- mercury cadmium telluride HgCd2Te3 (space group Cc, No. 9): r2SCAN+rVV10 average volume per atom 34.7 Å³/atom
- thulium tantalum carbide Tm6Ta5C11 (space group P2/m, No. 10): r²SCAN (remark: 4f levels left out) calculated E_gap 0.00 eV
- intermetallic Ca4Ni3Rh3Ga2 (space group R-3m, No. 166): a learned potential, on a structure that the potential relaxed and DFT didn't V_MLIP (MLIP-relaxed geometry, not DFT-relaxed) 17.17 Å³/atom, MLIP formation energy (MLIP-relaxed structure, no DFT relaxation) -0.417 eV atom⁻¹, ML-potential decomposition energy (negative if stable, structure relaxed by the potential and not by DFT) 44 meV/atom
- sodium scandium sulfide NaSc2S3 (space group P6_3/mmc, No. 194): r²SCAN ΔE_f -2.04 eV atom⁻¹
- Hf9Hg5C8 (space group C2/m): r²SCAN ΔE_f -0.82 eV atom⁻¹
- barium lanthanum platinum silicide BaLaPt2Si6 (space group P4mm, No. 99): r²SCAN surface energy γ of the lowest-energy face in its most stable termination 0.78 J m⁻²
- SrAl2O4 (space group P21): r2SCANh average volume per atom 13.6 Å³/atom [measured: volume 13.71 Å³/atom (diffraction)]
- strontium vanadium oxide SrV4O8 (space group C2/m, No. 12): r2SCAN+U ΔE_f -2.61 eV atom⁻¹
- intermetallic YRh2 (20-21) surface (space group P6_3/mmc, No. 194): r²SCAN γ_surf 1.95 J m⁻²
- zirconium bromide ZrBr3 (space group Fddd, No. 70): r2SCAN+rVV10 average volume per atom 29.5 Å³/atom
- LuV21Te22Se17S3 (space group Cm, No. 8): r²SCAN (remark: the magnetic order is undecided) net magnetization 0.47 μB/atom
- iron gallium boride Fe2GaB2 (space group I4_1/amd, No. 141), double counting: fixed, kelvin: 600: r2SCAN+DMFT at 600 K with a fixed double counting, paramagnetic band gap of the paramagnetic state from DMFT 0.0 eV
- tin germanide SnGe7 (space group P-43m, No. 215): HSE06 average volume per atom 24.4 Å³/atom
- La10C2O3N5 (space group C2/m), (001) surface: r2SCAN+rVV10 γ_surf 1.05 J m⁻²
- lanthanum iridium oxide LaIrO (space group Cmcm, No. 63), (130)-oriented surface: r²SCAN γ_surf 0.20 J m⁻²
- zinc titanium nitride ZnTiN2 (space group P3m1, No. 156): r²SCAN calculated min. direct gap 1.62 eV
- intermetallic PdPt4Au (space group C2/m, No. 12): PBEsol shear modulus 56 GPa, modulus of elasticity 155 GPa
- YThFeCo3Al2 (space group Pmma, No. 51): r²SCAN (remark: the magnetic order is undecided) highest magnetic moment on any atom 2.70 μB, magnetisation μ_0M 0.59 T, absolute value of the spin polarization at E_F 12 %, energetic preference for ferromagnetism over the lowest-lying alternative ordering 4 meV per magnetic atom
- Pt6InGa5 (space group P-62m): r²SCAN ΔE_f -0.69 eV atom⁻¹
- SrHf2Ta4N10 (space group Amm2): r²SCAN net magnetization 0.00 μB/atom
- Hf6Zr7AsN12 (space group P-6m2, No. 187): PBEsol calculated E_gap 0.00 eV
- SbSeBr (space group P2_1/m, No. 11): r2SCAN+D4 crystallographic density D_x 4.99 g/cm³, energy above the lowest-energy combination of other phases 32 meV/atom [measured: SbSeBr (Pnma): density 5.57 g/cm³ (298 K, X-ray)]
- indium aluminum oxide In4Al2O9 (space group Cmcm, No. 63): r²SCAN shear modulus 84 GPa, modulus of elasticity 220 GPa
- bismuth magnesium oxide Bi2MgO6 (space group P321, No. 150): r²SCAN ΔE_f -1.34 eV atom⁻¹
- La16In14SnRuO48 (space group P-1, No. 2): HSEsol ΔE_f -2.66 eV atom⁻¹
- intermetallic Rh2Pd6ZnIn7 (space group Fd-3m, No. 227): r2SCAN+rVV10 net magnetization 0.00 μB/atom
- lithium zinc tin sulfide Li2ZnSnS3 (space group R3m, No. 160): r²SCAN average volume per atom 19.9 Å³/atom
- Cu15RhB16Se16S16 (space group P1, No. 1): r2SCANh ΔE_f -0.33 eV atom⁻¹
- lutetium cobalt vanadium oxide Lu6CoV5O24 (space group F222, No. 22): r2SCAN+U average volume per atom 12.7 Å³/atom
- gallium niobium oxide GaNb3O6 (space group P6_3/mcm, No. 193), (0001)-oriented surface: r²SCAN γ_surf 0.53 J m⁻²
- TaFeSn (space group F-43m): r²SCAN ΔE_f 0.05 eV atom⁻¹
- lanthanum cerium nitride La6Ce3N10 (space group R-3m, No. 166): r²SCAN bulk modulus 129 GPa